Computed values

| Formula | Symmetry | Case | Method | Volume [Å³/atom] | measured |
|---|---|---|---|---|---|
| cadmoselite (cadmium(II) selenide) | - | under an applied pressure of 4 GPa | PBEsol | 26.5 | CdSe (P63mc) at ambient pressure: volume = 28.05 Å³/atom (diffraction) |
| indium(II) telluride | Fm-3m | - | PBEsol | 29.2 | volume = 29.22 Å³/atom (diffraction) |
| RbKBr2 | P4/mmm | - | LAK | 38.2 | - |
| 2H-carborundum | - | under an applied pressure of 2 GPa | PBEsol | 10.2 | SiC (P63mc) at ambient pressure: volume = 10.34 Å³/atom (diffraction) |
| dinickel silicide | I4/mmm | - | PBEsol | 12.1 | Ni2Si (P63/mmc): volume = 10.22 Å³/atom (diffraction) |
| LiPt | P-6m2 | - | PET-OMat-S (machine-learned potential) | 13.9 | volume = 13.62 Å³/atom (diffraction) |
| AgAuMg2 | P4/mmm | - | TPSS | 17.9 | - |
| TaW2 | Fmmm | - | LDA | 15.9 | - |
| body-centered cubic columbium | - | - | PET-OMAD-S (machine-learned potential) | 17.5 | volume = 18.56 Å³/atom (diffraction) |
| ordered Si0.5Ge0.5 | P-3m1 | uniaxial strain ε = +2.4% along [0001] | MACE-MPA-0 (machine-learned potential) | 22.3 | - |
| wurtzite cadmium(II) telluride | P63mc | - | r2SCAN | 35.4 | CdTe (F-43m): volume = 34.01 Å³/atom (diffraction) |
| Ru2TaTi | P4/mmm | - | PET-OMat-S (machine-learned potential) | 15.3 | - |